We ran r2SCAN meta-GGA on Ti$_3$VC$_4$ (space group Cmmm, #65) and found that its Wulff shape elongation is 1.05, its Wulff shape flatness is 1, its area-averaged γ of the equilibrium crystal shape (ECS) is 1.58 J/m², its E$_{form}$ (5 nm NP) is -0.729 eV per atom and its Wadell sphericity of the Wulff polyhedron is 0.81.

When Pb$_4$Sn$_{11}$VTe$_{16}$ (space group Cm, #8) is calculated with r²SCAN+rVV10 (remark: the magnetic order is undecided), the net magnetic moment μ is 0.09 Bohr magnetons per atom.

When Mg3ZnS4 (space group P-43m) is calculated with r²SCAN+rVV10, the Wulff shape elongation is 1, the Wulff shape flatness is 1, the largest {hkl} Wulff area fraction is 100 %, the area-averaged γ of the equilibrium crystal shape (ECS) is 0.75 J/m², the E$_{form}$ (5 nm NP) is -1.334 eV per atom and the Wadell sphericity of the Wulff polyhedron is 0.90.

We ran r²SCAN+rVV10 on LiGeSbSe$_3$ (space group P2$_1$/c, #14) and found that its cell volume per atom is 23.5 Å^3/atom.

We ran r2SCAN meta-GGA on smithsonite (ZnCO$_3$) and found that its cell volume per atom is 9.3 Å^3/atom. Experimentally, ZnCO3 (R-3c) has a volume of 9.39 Å³/atom (diffraction).

We ran r2SCAN meta-GGA on Ta$_4$CoGe (space group P4/mcc, #124) and found that its net magnetic moment μ is 0.00 Bohr magnetons per atom.

We ran r2SCAN meta-GGA on NbMo2 (space group Fmmm) and found that its density ρ is 9.65 g/cc, its decomposition energy ΔE$_d$ (compound minus competing phases) is 45 meV atom⁻¹, its cohesive energy (E$_{coh}$) is 5.97 eV per atom and its density of states at the Fermi level is 0.52 per eV per atom.

We ran r²SCAN+rVV10 on PtPb$_2$ (space group I4/mcm, #140) and found that its cell volume per atom is 23.4 Å^3/atom.